r2SCAN+rVV10 gives monoclinic Bi₂Pd a mass density of 11.56 g/cc, a decomposition energy ΔEd (compound minus competing phases) of -10 meV/atom, a cohesive energy of the solid of 3.39 eV per atom and a density of states at the Fermi level of 0.36 per eV per atom. Measurements on it find a density of 11.5 g/cm³ (froodite, synthetic, measured).

DD-RSH-CAM with spin-orbit coupling gives Cl₆STl₂ [Fm-3m] a calculated lowest direct band-to-band transition energy minus band gap in DD-RSH-CAM of 0.29 eV.

PBE gives I₁₃In₃Na₄ [P-43m] a net magnetization of 0.00 Bohr magnetons per atom.

r2SCAN predicts that AuBe₂N [P-3m1] has a mass density of 9.06 g/cc, a cohesive energy of the solid of 4.62 eV per atom and a density of states at the Fermi level of 0.12 per eV per atom.

PBE predicts that ErRuSn [Pnma] has a bulk modulus of 111 GPa.

r2SCAN gives F₂MnNa₂O₄S [P-1] an average volume per atom of 12.6 Å^3/atom.

r2SCAN+D4 predicts that Cl₅O₂S₂ [R3] has an average volume per atom of 24.4 Å^3/atom.

r2SCAN+rVV10 predicts that MnNi₂Se₃ [P6₃/mcm] has a calculated direct gap Eg^dir of 0.72 eV.

HSE06 gives AlBr₄NbSe₄ [P-1] a calculated E_gap of 0.34 eV.

r2SCAN gives Ni₄SiTh [Cmmm] an average volume per atom of 13.9 Å^3/atom.

r2SCAN predicts that As₂Ni₂Sr [I4/mmm] has a net magnetization of 0.00 Bohr magnetons per atom.

HSEsol gives Cu3AsS4 [Pmn21] a calculated E_gap of 1.23 eV. Experimentally, it has a band gap of 1.24 eV.